DFT results

At the PBE level, MgCd2ZnS3O in Pm shows a ΔEf of -0.97 eV atom⁻¹. According to MACE-MPA-0 (machine-learned potential), SnPbSeTe in P4/nmm has a ΔEf of -0.43 eV atom⁻¹. According to PET-MAD-S 1.6 (machine-learned potential), Si2GeC in Pm has a ΔEf of 0.27 eV atom⁻¹. At the PBEsol level, KAlGeO4 in P31c shows a ΔEf of -2.34 eV atom⁻¹. According to r²SCAN, LaCu3Pt2 in P6/mmm has a ΔEf of -0.58 eV atom⁻¹. According to PET-OMAD-S (machine-learned potential), Ta3NbC2N2 in I4/mmm has a ΔEf of -0.90 eV atom⁻¹. Experiment gives InP (F-43m) a formation enthalpy of -88.7 kJ/mol (298 K). According to vdW-DF2, zinc-blende InP in F-43m (remark: doubtful: it includes the strain energy of another functional's geometry) has a ΔEf of -0.14 eV atom⁻¹. According to r²SCAN, In3GaAlP4As in Cm has a ΔEf of -0.45 eV atom⁻¹. At the PBEsol level, CuInW2O8 in C2/c shows a ΔEf of -1.85 eV atom⁻¹. In experiments on ZrTe2 (P-3m1), the formation enthalpy is -294.1 kJ/mol (powder, 298.15 K, fluorine combustion calorimetry). At the LDA level, ZrTe2 in P-3m1 (remark: doubtful: it includes the strain energy of another functional's geometry) shows a ΔEf of -0.90 eV atom⁻¹. According to PET-OMat-S (machine-learned potential), InAl2P2As in Imm2 has a ΔEf of -0.46 eV atom⁻¹. Experimentally, PtSi (Pnma) has a formation enthalpy of -120 kJ/mol, or -0.62 eV/atom (298.15 K). At the PBEsol level, orthorhombic PtSi in Pnma shows a ΔEf of -0.71 eV atom⁻¹. According to LDA, MgCd4ZnSe3S3 in Pm has a ΔEf of -0.75 eV atom⁻¹. According to optB88-vdW, Hf3Zr3C2N4 in Pm (remark: doubtful: it includes the strain energy of another functional's geometry) has a ΔEf of -1.75 eV atom⁻¹. According to PBEsol, HfZrTi2VN5 in Imm2 has a ΔEf of -1.70 eV atom⁻¹. At the PBE level, Mg2Hf2ZrTiO10 in Cm (remark: doubtful: it includes the strain energy of another functional's geometry) shows a ΔEf of -3.20 eV atom⁻¹.